According to r²SCAN, Mg<sub>12</sub>Ti<sub>3</sub>CO<sub>13</sub>N [P3m1, trigonal] has a cell volume per atom of 9.4 Å³ per atom.
At the HSE06, on the structure from r2SCAN+rVV10, of the electrons alone, at long wavelengths level, VW<sub>2</sub>Se<sub>2</sub>S<sub>2</sub> [P-1, triclinic] shows an optical refractive index of 3.708 and a linear birefringence of 0.823.
In experiments on V2O5 (Pmmn), the thermal conductivity is 4.4 W/(m K) (298 K). At the Boltzmann equation in r2SCAN+rVV10 level, V2O5 [Pnma] shows a relative coherence contribution to the lattice thermal conductivity at 300 K (BTE, r2SCAN) of 10.28 %, a lattice thermal conductivity anisotropy ratio κ<sub>max</sub>/κ<sub>min</sub> at 300 K (BTE, r2SCAN) of 4.58, a minimum principal component of κ<sub>ph</sub>(300 K) from the BTE at the r²SCAN level of 1.62 W/m-K, a mean relative phonon linewidth at 300 K (BTE, r2SCAN) of 2.56 % and an average lattice thermal conductivity at 300 K (r2SCAN+rVV10) of 3.95 W/m-K.
At the HSE06 with spin-orbit coupling where it matters, averaged at 300 K level, LiLaCu<sub>2</sub>O<sub>4</sub> [I4/mmm, tetragonal] (remark: without spin-orbit coupling) shows an avg. m<sub>h</sub>* at the HSE06 level of 0.67 mₑ.
In the lab, Sr2SiO4 (Pnma) shows a formation enthalpy of -2305 kJ/mol (orthorhombic, 298 K). At the r²SCAN level, Sr2SiO4 [Pnma] shows a formation energy per atom of -3.25 eV atom⁻¹.
At the HSE level, In<sub>2</sub>MoN<sub>4</sub> [Fd-3m, cubic] shows a hole Fermi surface complexity factor (HSE06) of 2.4, a HSE06 hole effective mass along the lightest direction of 0.69 mₑ, a HSE06 hole effective mass along the heaviest direction of 0.69 mₑ, a HSE06 minimum direct VB1–VB2 splitting near the VBM of 0.01 eV, an assured hole Fermi surface complexity factor (HSE06) of 2.4 and an assured hole DOS mass m<sub>dh</sub> calculated with the HSE06 hybrid functional of 1.23 mₑ.
At the GGA-PBEsol level, ScMgNiGa<sub>2</sub>Al<sub>10</sub> [P4mm, tetragonal] shows a calculated density of 3.64 g cm⁻³, a ΔE vs. competing phases of 36 meV/atom and a DOS(E<sub>F</sub>) of 0.31 per eV per atom.
According to r²SCAN, ordered Ta<sub>0.5</sub>Nb<sub>0.5</sub>N [P-6, hexagonal] has an intraband plasma frequency for a-axis polarisation of 2.91 eV, a Drude plasma frequency for E ∥ b of 2.91 eV and a c-axis plasma energy ħω_p of 3.10 eV.
According to r2SCAN+rVV10, Pb<sub>4</sub>HfS<sub>6</sub> [R-3c, rhombohedral] has a shear modulus G of 18 GPa and a Young's modulus (Y) of 48 GPa.
At the r2SCAN, from the optical spectrum level, Na2Zn9Al8 [R-3m] shows a Drude plasma frequency of 5.17 eV.
According to r²SCAN, the (001) surface of PbSc3Te6 [C2/m] has a surface formation energy of 0.25 J/m2.
As measured, CaTe (Fm-3m) has a volume of 31.93 Å³/atom (diffraction). According to HSE, rock-salt CaTe [Fm-3m] has a cell volume per atom of 32.5 Å³ per atom.
At the HSE level, monoclinic RbGaSi7P2 [P21/c] shows a net magnetization of 0.00 μ_B/atom.
According to Boltzmann equation in r2SCAN+rVV10, ThTe2O6 [Pbcn] has a relative coherence contribution to the lattice thermal conductivity at 300 K (BTE, r2SCAN) of 15.00 %, a mean relative phonon linewidth at 300 K (BTE, r2SCAN) of 3.60 % and an average lattice thermal conductivity at 300 K (r2SCAN+rVV10) of 3 W/m-K.
According to r2SCAN+D4, LiAgSe [P4/mmm, tetragonal] has a cell volume per atom of 19.5 Å³ per atom.
At the r²SCAN level, Ga2Nb4O13 [C2/m] shows a static dielectric constant ε<sub>0</sub> of 19.5.